DFT results

Au1 Cd1 Ti2 (P4mm, #99), 1/1 SL | GGA-PBEsol | volume 17.1 Å³ per atom
strontium metasilicate (SrSiO<sub>3</sub>) (Pm-3m, #221) | SevenNet-l3i5 (machine-learned potential) | volume 10.1 Å³ per atom [lab value: SrSiO3 (C2/c): volume 14.87 Å³/atom (293 K, diffraction)]
Cr3Si-type Nb<sub>3</sub>Sb | GGA-PBEsol | volume 17.9 Å³ per atom [lab value: volume 18.19 Å³/atom (diffraction)]
cerium disulfide (CeS<sub>2</sub>) (Fm-3m, #225) | PET-OMat-S (machine-learned potential) | volume 23.5 Å³ per atom [lab value: CeS2 (Pnma): volume 22.42 Å³/atom (diffraction)]
In2N (P63mc) | r²SCAN | volume 17.3 Å³ per atom
Fe1 Ir1 Rh6 (P-3m1, #164), 2/2 SL | r²SCAN (remark: doubtful) | volume 13.7 Å³ per atom
C1 Hf1 Nb1 Se1 (P-6m2, #187) | PET-OMAD-S (machine-learned potential) | volume 14.8 Å³ per atom
Ge1 Nb5 Ru1 Si1 (P-4m2, #115), 2/2 SL | HSE | volume 15.9 Å³ per atom
Lu1 N4 Ta2 Y1 (P-3m1, #164), 3/3 SL | MACE-MPA-0 (machine-learned potential) | volume 11.7 Å³ per atom
Al1 In1 Nd2 (P4/mmm, #123) | HSE (remark: doubtful: the cell isn't fully relaxed) | volume 29.6 Å³ per atom
Fe1 Mo1 Pt2 (P4/mmm, #123) | EAM (force field) | volume 14.3 Å³ per atom
Co1 Ir1 Si1 (P4/nmm, #129) | GGA-PBEsol | volume 12.1 Å³ per atom
Al1 Ga1 In2 Ta2 Zr2 (P4mm, #99), 2/2 SL | GGA-PBEsol | volume 18.6 Å³ per atom
Al1 Cu2 Nb1 (P4/mmm, #123) | MACE-MPA-0 (machine-learned potential) | volume 13.9 Å³ per atom
FeCo2Ni2 (P4/n), 2 + 2 superlattice | MACE-MPA-0 (machine-learned potential) | volume 11.2 Å³ per atom
Sc4Co3Ga (P4/mmm) | MACE-MPA-0 (machine-learned potential) | volume 16.2 Å³ per atom
Al2 P1 Sb1 Si2 (Pm, #6), 1/1 SL | HSE | volume 23.1 Å³ per atom
LaScAg2Cd2P4 (P3m1), 2 + 2 superlattice | r²SCAN | volume 20.9 Å³ per atom
Bi1 O3 Y1 (P3m1, #156), 1/1 SL | SevenNet-0 (machine-learned potential) | volume 14.9 Å³ per atom
Cs2 Ni1 Rh1 S4 (P2/m, #10), 3/3 SL | HSE | volume 22.3 Å³ per atom
Nb1 Ti1 (P-6m2, #187), 1/1 SL | LDA | volume 16.9 Å³ per atom
Au2 Hf1 Ni2 Si4 Zr1 (P-4m2, #115), 1/1 SL | PET-OMat-S (machine-learned potential) | volume 15.4 Å³ per atom
Br2 H1 Lu1 (P6<sub>3</sub>/mmc, #194) | r2SCAN+D3(BJ) | volume 21.0 Å³ per atom
Cl1 I2 Zr1 (Ama2, #40) | rev-vdW-DF2 | volume 34.7 Å³ per atom